First-principles data

1. InGa$_2$N$_3$ [Cmc2$_1$, #36], (100) face, 5.0 Å film: WC electron affinity χ 4.68 eV
2. SnSSe, neutral V$_{Sn}$ (next to 4 S and 2 Se) in a sheet, 27-atom cell: hybrid DFT (HSE06) (remark: doubtful) electron affinity χ 4.60 eV
3. InAlO$_3$ [P6$_3$/mmc, #194], (10$\bar{1}$0) face, 8.5 Å film: r2SCAN+rVV10 electron affinity χ 3.97 eV
4. InBP$_2$, (11-20) film, about 7 Å thick (on the ordered crystal's own axes), with Sb for the outermost P: hybrid DFT (HSE06) electron affinity χ 4.01 eV
5. ordered GeS$_{0.25}$Se$_{0.75}$, sheet: DFT-PBEsol electron affinity χ 3.39 eV
6. 2H-MoTe2 [P63/mmc], sheet, 3 layers: rev-vdW-DF2 electron affinity χ 4.16 eV; vs lab value: MoTe2 (P63/mmc): electron affinity = 4.14 eV (film, 5.6 nm, UPS valence edge combined with the Tauc gap)
7. Ga2TeSe [R3m], sheet, 3 layers: PBE+D3(BJ) (remark: doubtful) electron affinity χ 3.88 eV
8. Te$_2$As$_2$S [C2/m, #12], (010) face, 7.7 Å film: DFT-PBE electron affinity χ 4.32 eV